| compound | symmetry | case | method | remark | result | measured |
|---|---|---|---|---|---|---|
| PtRhTiZn | I4̄m2 | (1 0 0)-oriented surface, 6.0 Å film | r2SCAN+SOC | - | density of states within about 0.2 eV of the Fermi level 0.764 states/eV per atom | - |
| AgAu₈Pd₂ | C2/m | (1 1 0)-oriented surface, 7.8 Å film | r2SCAN+SOC | - | density of states within about 0.2 eV of the Fermi level 0.291 states/eV per atom | - |
| S₃SeSiSn₂ | Cm | - | HSE06 | - | density 3.608 g/cm³; mean distance to the nearest neighbour 2.292 Å; lattice constant a 9.749 Å; lattice constant b 7.699 Å; lattice constant c 6.246 Å; β of the conventional cell 120.1 ° | - |
| HgO | P3₂21 | germanium substitutional on oxygen (Ge_O), 1 in 12 | r2SCAN+D3(BJ) | - | substitution energy 2.58 eV | - |
| MnSb₂Yb | P4/nmm | neutral antimony vacancy (V_Sb) (8-fold site), 32-atom cell, from the pure elements | PBEsol | doubtful | formation energy 1.28 eV | - |
| Br₃NbSe | P2/c | neutral bromine vacancy (V_Br) (site 3 of 3), 40-atom cell, from the pure elements | r2SCAN+D3(BJ) | - | formation energy 2.45 eV | - |
| AlCoCu₄Ru₂ | R3m | - | AM05 | - | density of states within about 0.4 eV of the Fermi level 0.818 states/eV per atom; spin polarisation near the Fermi level -16.97 %; largest spin moment on one atom 1.597 μB | - |
| NO₂SrTa | I4cm | - | r2SCAN0 | - | computed widest gap near the Fermi level 3.811 eV; computed gap between filled and empty levels 3.811 eV | NO2SrTa (alloy, I4/mcm): band gap = 2.16 eV (diffuse reflectance) |